According to DFT (PBEsol), a neutral Ge vacancy in GeGa4Se7 (Pc) (48-atom cell, from the pure elements) (remark: doubtful) has an E_form of 1.99 eV.

At the DFT (PBEsol) level, neutral V_Pt in IrPtCuAl (F-43m, No. 216) (32-site supercell, all Δμ = 0 relative to the elemental phases) shows an E_form of 1.74 eV.

At the v2-sregTM level, Pb_Sb in ZrSbSe (C2/m, No. 12) (sublattice concentration 1/10) shows a N(E) within ~0.4 eV of EF of 0.231 states/eV per atom.

According to r2SCAN meta-GGA, neutral V_Cr in CrAl (Fd-3m, No. 227) (supercell size: 32 atoms) has a mean outward relaxation of the nearest neighbours around the defect of -0.060 Å and a largest host-atom relaxation distance of 0.146 Å.

According to HISS, Cs2SrSn2Se4 (C2/m, No. 12) has an electron effective mass m* of 0.35 m_0.

According to vdW-DF-C09, the LiCaBi (100) surface (Pnma, No. 62) (slab thickness = 3.8 Å) has an electron affinity of 1.14 eV.

According to r2SCAN+D3(BJ)-ATM, I substituting for S (4-fold site) in chalcostibite CuSbS2 (Pnma) (6.25% I) has a computed largest eigenvalue gap in the neighborhood of the Fermi level of 0.595 eV and a computed HOMO-LUMO gap of 0.000 eV. In the lab, undoped CuSbS2 (Pnma) shows a band gap of 1.4 eV (powder, diffuse reflectance).

At the HSE06 hybrid DFT level, the PbHg4Se5 (100) surface (Imm2, No. 44) (slab thickness = 8.8 Å) shows an electron affinity of 3.96 eV.